## CrNbHfN3 [Imm2]
DFT (PBEsol) results
volume: 10.2 Å³ per atom

## MgHf2C [R-3m]
PET-OMAD-S (machine-learned potential) results
volume: 17.7 Å³ per atom

## SrGa2O4 (strontium gallate) [Fd-3m]
MACE-MPA-0 (machine-learned potential) results
volume: 13.1 Å³ per atom
experiment: SrGa2O4 (P21/c): volume 14.42 Å³/atom (diffraction)

## InGa2N3 [Imm2]
GAM results
volume: 13.5 Å³ per atom

## TiAl4 [I4/mmm]
PET-OMAD-S (machine-learned potential) results
volume: 16.1 Å³ per atom

## beta-silver selenide
PET-OMAD-S+D3(BJ) (machine-learned potential) results
remark: doubtful: it relaxed to a cell whose proportions differ from the given one's by over 8%
volume: 18.0 Å³ per atom
experiment: volume 19.86 Å³/atom (290 K, diffraction)

## Mn2CoGe [F-43m], biaxially strained by -2% in the (001) plane
PET-OMat-S (machine-learned potential) results
volume: 11.6 Å³ per atom

## Mg2Cd2Hg2TeS5 [C2], uniaxial [010] strain of -1.5%
DFT (PBEsol) results
volume: 25.6 Å³ per atom